Calculated properties

According to PBE, L12 AgPt₃ [Pm3̄m, cubic] (uniaxial [001] strain of -4.5%, laterally clamped) has an average DOS within approximately ±0.2 eV of the Fermi level of 0.893 states/eV per atom, an avg. Fermi velocity vF of 4.249 10⁵ m/s, an energy relative to the unstrained structure of 28.72 meV/atom and a longitudinal stress in uniaxial tension (+) or compression (−) of -13.40 GPa.
Measurements on InN (P63mc) find a bulk modulus of 126 GPa (wurtzite). According to GFN1-xTB (tight binding), wurtzite InN [P63mc] has an incompressibility of 77 GPa.
At the PBE level, a sheet of CdBr2 (on the lattice of CdCl2) shows an ionization energy of 7.06 eV.
According to PBEsol, tetragonal perovskite SrTaNO₂ (-1.2% (001) biaxial strain) has an atomic volume of 12.6 Å^3/atom.
According to rev-vdW-DF2, TaReS₄ [P6̄m2, hexagonal] has a mass per unit volume of 7.428 g cm⁻³, a nearest-neighbor distance averaged over all atoms of 2.435 Å, a length of lattice vector a of 3.285 Å, a lattice parameter c of 11.85 Å and an average of the 3 shortest interatomic distances from the S site of 2.435 Å.
At the PBE level, ZrPbGeSiO8 [P2] shows a formation energy from the elements of -1.98 eV per atom.
Experiment gives SiO2 (P42/mnm) an optical gap of 8.75 eV (single crystal, 290 K, optical absorption threshold). At the PBEsol level, α-cristobalite silica [P4₁2₁2, tetragonal] shows a theoretical smallest valence-to-conduction band gap at the same k-point of 5.560 eV.
According to LDA, ordered Ga₀.₇₅Al₀.₂₅N [P3m1, trigonal] (-0.5% (0001) biaxial strain) has a length of lattice vector a of 3.124 Å, a lattice parameter c of 10.23 Å, a mass per unit volume of 5.610 g cm⁻³, a nearest-neighbor distance averaged over all atoms of 1.906 Å, a minimum distance from Ga to its nearest neighbors of 1.916 Å and a distance from Ga to its farthest first-shell neighbor of 1.941 Å.
According to PBEsol, disilicon dinitride oxide (Si₂N₂O) [Cmc2₁, orthorhombic] (under 10 GPa pressure) has an orientationally averaged effective hole mass (harmonic average) of 1.429 m0.
At the r2SCAN level, In₂GaSb₃ [Imm2, orthorhombic] (remark: doubtful: it includes the strain energy of another functional's geometry) shows a formation energy from the elements of -0.22 eV per atom.
At the CHGNet 0.3.0 (machine-learned potential) level, ordered GaP₀.₃₇₅As₀.₆₂₅ [P2, monoclinic] shows an atomic volume of 22.5 Å^3/atom.
According to PBEsol, indium bismuthide (InBi) [Pmmn, orthorhombic] (-3% biaxial strain in (001), no Poisson relaxation) (remark: without LO-TO splitting) has a top zone-centre optical mode of 142 cm-1.
According to PBE, ordered Hf₀.₂₅Zr₀.₇₅O₂ [P4̄m2, tetragonal] (-2.4% (001) biaxial strain) has an atomic volume of 11.0 Å^3/atom.
At the CHGNet 0.3.0 (machine-learned potential) level, GaAl2N3 [Cmc21] (+3% shear strain between [010] and [100]) shows an energy relative to the unstrained structure of 2.077 meV/atom and a shear stress of 2.068 GPa.
According to r2SCAN, NbSn₃Se₈ [P6̄m2, hexagonal] has an average DOS within approximately ±0.4 eV of the Fermi level of 0.450 states/eV per atom.
At the PBEsol level, Bi₂RuAlO₆ [R3̄, rhombohedral] shows an average DOS within approximately ±0.2 eV of the Fermi level of 0.441 states/eV per atom, a near-EF spin polarization of -86.29 % and a maximum atom-resolved spin moment of 0.718 μ_B.